1. matlockite PbFCl in P4/nmm: HSE06@PBE calculated E<sub>g</sub> (direct) 4.511 eV; vs lab value: band gap = 5.2 eV (single crystal, reflection spectroscopy)
2. LiZnP in F-43m, on the lattice of LiZnAs: HSE06 calculated energy gap 2.0 eV; vs lab value: unstrained LiZnP (half-Heusler, F-43m): band gap = 2.04 eV
3. Cu3VSeS3 in R3m, +2.25% biaxial strain in the (0001) plane: r²SCAN mean atomic volume 21 A^3/atom
4. MoCr<sub>2</sub>NbN<sub>4</sub> in Pmm2: PBEsol calculated energy gap 0.0 eV
5. wurtzite Si<sub>0.5</sub>Ge<sub>0.5</sub> in P6<sub>3</sub>mc, (0001) biaxial strain, ε<sub>∥</sub> = +3%, ε<sub>⊥</sub> = 0: HSE06 calculated energy gap 0.6 eV; vs lab value: Si0.5Ge0.5 (alloy, amorphous): optical gap = 1.43 eV (film, hydrogenated a-Si,Ge:H, about 50 at.% Ge, magnetron sputtered, Tauc plot)
6. α-magnesium antimonide, biaxially strained by +0.5% in the (11-20) plane: PBEsol (remark: doubtful: the gap is so narrow that the bands may be crossed or inverted) calculated E<sub>g</sub> (direct) 1.081 eV
7. HfRuSrBaO<sub>6</sub> in F-43m: MACE-MPA-0 (machine-learned potential) E<sub>form</sub> -2.7 eV atom⁻¹
8. hcp Fe in P63/mmc: PBEsol ρ<sub>calc</sub> 9.450 g/cm^3, mean nearest-neighbor separation 2.378 angstrom, unit-cell parameter a 2.429 angstrom, cell parameter along the c axis 3.840 angstrom, shortest interatomic distance involving Fe 2.378 angstrom; vs lab value: Fe (Im-3m): density = 7.86 g/cm³ (pure)